- orthorhombic Li2CdSiO4 (space group Pmn21), antimony dopant on a silicon site (Sb_Si), 1 out of 4: PBEsol+D3(BJ) computed widest gap near the Fermi level 2.035 eV, computed gap between filled and empty levels 0.000 eV
- orthorhombic In2Ga5As2Sb5 (space group Imm2), phosphorus dopant on an arsenic site (P_As), 1 out of 4: HSE computed widest gap near the Fermi level 0.308 eV, computed gap between filled and empty levels 0.308 eV
- ZnTe (space group F-43m), P substituting for Zn, 1 in 16: B1WC computed widest gap near the Fermi level 1.045 eV, net spin moment of the cell 1 μB, largest spin moment on one atom 0.227 μB; vs measured: undoped ZnTe (F-43m): band gap 2.26 eV (bulk)
- monoclinic Bi3SbS3Te3 (space group Cm): r2SCAN+D3(BJ) computed widest gap near the Fermi level 0.646 eV, computed gap between filled and empty levels 0.646 eV
- rhombohedral Ga6Ge5 (space group R-3c), neutral antisite germanium on the gallium sublattice (Ge_Ga), simulation box of 44 atoms: HSE (remark: doubtful) computed widest gap near the Fermi level 0.483 eV
- scheelite-type calcium molybdate: DFT-LDA computed widest gap near the Fermi level 3.501 eV, computed gap between filled and empty levels 3.501 eV; vs measured: band gap 3.87 eV (powder, optical band gap)
- trigonal Li2HfBr6 (space group P-31m): r2SCAN+D3(BJ) computed widest gap near the Fermi level 3.581 eV, computed gap between filled and empty levels 3.581 eV
- rhombohedral BiAlO3 (space group R3c): B3PW91 computed widest gap near the Fermi level 4.569 eV, computed gap between filled and empty levels 4.569 eV
- Lu3Al5O12 (space group Ia-3d): AM05 computed widest gap near the Fermi level 4.687 eV, computed gap between filled and empty levels 4.687 eV; vs measured: optical gap 7.28 eV (8 K, host exciton peak)
- scheelite-type YVO4 (space group I41/a), Bi substituting for Y, 12.5% Bi: HSE computed widest gap near the Fermi level 3.995 eV, computed gap between filled and empty levels 3.995 eV; vs measured: undoped YVO4 (I41/amd): optical gap 4.0 eV (approximate absorption edge)
- rhombohedral Y2Sc2GaN5 (space group R3m), neutral vacant yttrium site (Va_Y) (site 2 of 2), simulation box of 30 atoms: DD-PBE0 computed widest gap near the Fermi level 1.587 eV, computed gap between filled and empty levels 0.000 eV, largest spin moment on one atom 0.246 μB
- Mg2Zn4S5Se (space group Cm), neutral S vacancy (site 5 of 5), 36-atom cell: HSE computed widest gap near the Fermi level 3.004 eV, computed gap between filled and empty levels 3.004 eV
- hexagonal K6MnTe4 (space group P63mc), neutral vacant tellurium site (Va_Te) (7-fold site), simulation box of 44 atoms: SCAN0 (remark: doubtful) computed widest gap near the Fermi level 1.546 eV
- Mg3MoN4 (space group C2/m), neutral Mg vacancy (site 2 of 2), 48-atom cell: GGA-PBEsol (remark: doubtful: the moment doesn't fit the electron count, so bands are partly filled on this k-mesh) computed widest gap near the Fermi level 1.579 eV, computed gap between filled and empty levels 0.000 eV
- triclinic Ga3Al2BAs6 (space group P1), germanium dopant on an aluminum site (Ge_Al) (site 1 of 2), 1 out of 4: r²SCAN computed widest gap near the Fermi level 0.384 eV, computed gap between filled and empty levels 0.000 eV
- monoclinic Ba2Ag5BiS6 (space group C2/m), arsenic dopant on a sulfur site (As_S) (next to 3 Ag, 2 Ba and 1 Bi), dopant: As, 8.33%: DD-RSH-CAM computed widest gap near the Fermi level 1.702 eV, computed gap between filled and empty levels 0.000 eV